DFT results

r²SCAN+SOC predicts that AuAg6Zn2 (space group C2/m) (remark: doubtful: it includes the strain energy of another functional's geometry) has a ΔHf of -0.06 eV per atom.
vdW-DF3-opt2 predicts that the (001) surface of RbCuTe3 (space group C2/c) (11.5 Å film) has an electronic density of states near the Fermi level (within about 0.2 eV) of 0.460 states/eV per atom.
vdW-DF3-opt2 predicts that RhPt3Pd3 (space group R-3) has an electronic density of states near the Fermi level (within about 0.4 eV) of 1.628 states/eV per atom.
Experimentally, ZrFe2Zn20 (Fd-3m) has a = 13.941 Å (polycrystal, powder X-ray diffraction). DFT-r2SCAN predicts that ZrFe2Zn20 (space group Fd-3m, No. 227) has a cell parameter a of 13.73 Å, a mass per unit volume of 7.760 g/cc, an average nearest-neighbor distance of 2.563 Å and an average distance d_avg from Zr to the 16 nearest atoms of 3.016 Å.